DFT results

Compound  Space group  System  experimental value  Method  Remark  Result
3R-WS₂  R3m, #160  +3.6% shear strain between [11-20] and [1-100]  -  HSE06+D3  -  average nearest-neighbor distance 2.377 Å; minimum first-shell coordination distance d_min of S 2.377 Å; longest S bond length in the first coordination shell 2.405 Å
monoclinic BaNb₂O₆  C2/m, #12  -0.8% uniaxial strain along [001]  -  DFT (r2SCAN)  without LO-TO splitting  maximum zone-center phonon frequency (no LO-TO splitting) 852 1/cm
tetragonal ordered Hg₀.₂Zn₀.₈S  I4̄, #82  +0.8% biaxial strain in the (001) plane  -  r2SCAN0  -  computed minimum direct band gap 3.458 eV
tetragonal Ga₄PAs₂Sb  I4̄, #82  -  -  DFT (PBEsol)  -  directionally averaged hole effective mass (harmonic mean) 0.080 mₑ; Hill shear modulus 41.46 GPa; Young's modulus E in the Hill approximation 103.2 GPa; elastic constant C11 106.2 GPa; elastic constant C12 47.57 GPa
hexagonal AlB₂  P6/mmm, #191  -  -  HISS  -  density of states N(E) averaged over approximately EF ± 0.4 eV 0.103 states/eV per atom
β-KrF₂  P4₂/mnm, #136  at 1.5 GPa  -  BEEF-vdW  -  atomic volume 20 Å³ per atom
L21 TaCo₂Al  -  -0.75% uniaxial strain along [110]  -  DFT (PBEsol)  -  atomic volume 13 Å³ per atom
orthorhombic Ga₂Al₂AsP₂Sb  Cmm2, #35  -  -  DFT (PBEsol)  -  HV (empirical estimate) 6.137 GPa; isotropic aggregate VP 5.534 km s⁻¹; S-wave velocity of the polycrystalline material 3.148 km s⁻¹; elastic Debye temperature θD 367.0 K
tetragonal Y₂Pd₂PBiO₂  P4mm, #99  -  -  hybrid DFT (HSE06)  -  computed band gap Eg 0.0 eV
tetragonal MgCu₂SiS₄  I4̄2m, #121  -  -  DFT (PBEsol)  -  static refractive index n(0) averaged over directions 2.635
tetragonal CuTl₂PS₂  I4̄m2, #119  on the lattice of CuIn2PS2  -  AM05  -  computed band gap Eg 0.0 eV
orthorhombic MgPb₄Se₄S  Immm, #71  -  -  DFT (PBEsol)  -  K0 56 GPa
TaAlB4  P6/mmm  -  -  hybrid DFT (HSE06)  -  density of states N(E) averaged over approximately EF ± 0.2 eV 0.111 states/eV per atom; Hill shear modulus 185.5 GPa; Young's modulus E in the Hill approximation 442.6 GPa; elastic constant C11 688.9 GPa; elastic constant C12 116.1 GPa; elastic constant C13 40.73 GPa
tetragonal LuBiO₂I₂  P4mm, #99  -  -  r2SCAN+rVV10  -  computed minimum direct band gap 2.745 eV
orthorhombic GaAlPSb  I2₁2₁2₁, #24  -  -  DFT (PBEsol)  -  isotropic aggregate VP 5.210 km s⁻¹; S-wave velocity of the polycrystalline material 2.958 km s⁻¹; elastic Debye temperature θD 338.1 K
orthorhombic ordered Cs₀.₅Rb₀.₅S  Pmc2₁, #26  -  -  DFT (r2SCAN)  -  formation enthalpy -1.1 eV per atom
monoclinic ZnCu₂GeTeSe₃  Cm, #8  -  -  PET-OMat-S+D3(BJ) (machine-learned potential)  -  formation enthalpy -0.2 eV per atom
monoclinic BeCuGaSe₃  Cm, #8  -  -  PET-OMAD-S (machine-learned potential)  -  K0 69 GPa
LiNbO2  P63/mmc  -  -  hybrid DFT (HSE06)  -  computed band gap Eg 2.4 eV
cubic Zn₂Sc₆O  Fm3̄m, #225  -  -  PBEsol+U  -  atomic volume 18 Å³ per atom
sphalerite-type CdSe  -  -0.8% uniaxial strain along [111]  unstrained CdSe (P63mc): volume 28.05 Å³/atom (diffraction)  AM05  -  atomic volume 29 Å³ per atom
tetragonal Zn₂SnSiAs₄  I4̄2m, #121  +0.8% biaxial strain in the (001) plane  -  hybrid DFT (HSE06)  -  computed band gap Eg 0.7 eV
ferroelectric LiTaO₃  R3c, #161  -1.6% biaxial strain in the (10-10) plane  unstrained LiTaO3 (R3c): smallest direct gap 4.9 eV (298 K)  GW (G0W0@PBEsol)  -  computed minimum direct band gap 5.615 eV
monoclinic ZnCdGa₄O₈  C2/m, #12  +2.4% shear strain between [001] and [010]  -  hybrid DFT (HSE06)  -  computed band gap Eg 2.7 eV